First-principles data

[LDA] zinc-blende boron nitride, uniaxial strain ∥ [110]: -3%, transverse dimensions constant: theoretical smallest valence-to-conduction band gap at the same k-point = 8.270 eV [experiment: BN (hexagonal (layered), P63/mmc): smallest direct gap 6.42 eV (film, 300 K, photocurrent excitation spectroscopy)]
[GW (G0W0@PBE)] half-Heusler TiCoSb (F-43m): theoretical smallest valence-to-conduction band gap at the same k-point = 1.875 eV
[GW (G0W0@PBE)] CaMg2N2 (calcium magnesium nitride) (P-3m1), -2.4% biaxial strain parallel to (0001): theoretical smallest valence-to-conduction band gap at the same k-point = 3.289 eV [experiment: unstrained CaMg2N2 (P-3m1): band gap 3.25 eV (powder, optical reflectance)]
[GW (G0W0@PBE)] AlBN2 (R3m), -3% biaxial strain in the (11-20) plane: theoretical smallest valence-to-conduction band gap at the same k-point = 5.479 eV
[PBEsol] antifluorite sodium telluride, pressure: 1.5 GPa: theoretical smallest valence-to-conduction band gap at the same k-point = 2.196 eV
[HSE06@PBE] ordered AlP0.5As0.5 (P-4m2): theoretical smallest valence-to-conduction band gap at the same k-point = 2.143 eV
[r2SCAN] KLaS2 (potassium lanthanum sulfide) (R-3m): theoretical smallest valence-to-conduction band gap at the same k-point = 3.232 eV
[HSE06@PBE] wurtzite zinc sulphide, -3% equibiaxial strain in (0001), other strain components zero: theoretical smallest valence-to-conduction band gap at the same k-point = 3.669 eV [experiment: unstrained ZnS (2H, P63mc): band gap 3.91 eV (2 K, gap at Gamma)]
[HSE06@PBE] SrGaGeH (P3m1), +1.5% biaxial strain parallel to (0001): theoretical smallest valence-to-conduction band gap at the same k-point = 0.799 eV
[HSE06] rhombohedral aluminum carbide (R-3m), pressure: 8 GPa: theoretical smallest valence-to-conduction band gap at the same k-point = 2.938 eV
[PBEsol] cubic barium fluoride (remark: doubtful): theoretical smallest valence-to-conduction band gap at the same k-point = 6.951 eV [experiment: smallest direct gap 11.0 eV (far-UV reflectance)]
[PBEsol] rock-salt potassium fluoride, pressure: 9 GPa: theoretical smallest valence-to-conduction band gap at the same k-point = 7.159 eV [experiment: KF (Fm-3m) at ambient pressure: optical gap 9.8 eV (lowest absorption peak)]
[HSE06@PBE] LiF (lithium fluoride) (Fm-3m): theoretical smallest valence-to-conduction band gap at the same k-point = 11.37 eV [experiment: band gap 14.2 eV]
[PBEsol] antifluorite sodium oxide: theoretical smallest valence-to-conduction band gap at the same k-point = 1.950 eV
[r2SCAN+D3(BJ)] ordered In0.25Al0.75P (P-4m2), fixed InGa3P4 cell: theoretical smallest valence-to-conduction band gap at the same k-point = 1.896 eV
[HSE06] PtS (P42/mmc): theoretical smallest valence-to-conduction band gap at the same k-point = 1.837 eV [experiment: band gap 0.64 eV (thermal gap)]